First-principles data

When CdPSbSn (Cc) is calculated with HSE06+D3, the calculated min. direct gap is 0.79 eV, the calculated band gap in the presence of spin-orbit coupling is 0.71 eV, the crystallographic density D_x is 5.61 g/cm^3 and the E_hull (compound itself excluded from the hull) is 29 meV atom⁻¹.
When Bi2OS2 (P4/nmm) is calculated with HSE06+D3, the calculated min. direct gap is 1.21 eV, the calculated band gap in the presence of spin-orbit coupling is 0.59 eV, the crystallographic density D_x is 7.94 g/cm^3 and the E_hull (compound itself excluded from the hull) is 2 meV atom⁻¹. Measurements on Bi2OS2 (P4/nmm) find an optical gap of 0.99 eV (from a Tauc plot that assumes a direct transition, at an unstated temperature, by diffuse reflectance, on a powder).
We ran r2SCAN meta-GGA on Al2N2O3SiSr (P212121) and found that its calculated min. direct gap is 4.46 eV.
When AsGePZn (I212121) is calculated with HSE06 hybrid DFT, the calculated min. direct gap is 1.68 eV and the calculated band gap in the presence of spin-orbit coupling is 1.59 eV.
We ran HSE06 hybrid DFT on AsO2Rb (Pbcm) and found that its calculated min. direct gap is 5.17 eV.
When Al6C3N2 (R-3m) is calculated with HSE06 hybrid DFT, the calculated min. direct gap is 1.27 eV.
We ran HSE06+D3 on GeAs2 (Pbam) and found that its calculated min. direct gap is 1.09 eV, its calculated band gap in the presence of spin-orbit coupling is 1.02 eV, its crystallographic density D_x is 5.56 g/cm^3 and its E_hull (compound itself excluded from the hull) is -8 meV atom⁻¹. In the lab, it shows a band gap of 1.06 eV (orthorhombic GeAs2 type) and a band gap of 1.06 eV.
We ran HSE06 hybrid DFT on Ca3Ti2O7 (I4/mmm) and found that its calculated min. direct gap is 3.86 eV. In experiments on Ca3Ti2O7 (Cmc21), the band gap is 3.94 eV (single crystal, 300 K, optical absorption).
We ran HSE06 hybrid DFT on β-NaFeO2-type GaLiSe2 and found that its calculated min. direct gap is 3.26 eV and its calculated band gap in the presence of spin-orbit coupling is 3.15 eV. Experiment gives it a band gap of 3.13 eV (295 K, optical transmittance) and a band gap of 3.66 eV (at 80 K, from the optical absorption edge, on a single crystal).
We ran HSE06 hybrid DFT on the calcium molybdenum oxide Ca2MoO5 (C2) and found that its calculated min. direct gap is 4.57 eV, its calculated band gap in the presence of spin-orbit coupling is 4.51 eV, its crystallographic density D_x is 3.52 g/cm^3 and its E_hull (compound itself excluded from the hull) is 56 meV atom⁻¹.
We ran HSE06 hybrid DFT on YAlO3 (Pnma) and found that its calculated min. direct gap is 7.36 eV and its calculated band gap in the presence of spin-orbit coupling is 7.34 eV.
When the thallium lead tin telluride Tl8PbSnTe6 (I4/m) is calculated with HSE06 hybrid DFT, the calculated min. direct gap is 0.31 eV and the calculated band gap in the presence of spin-orbit coupling is 0.00 eV.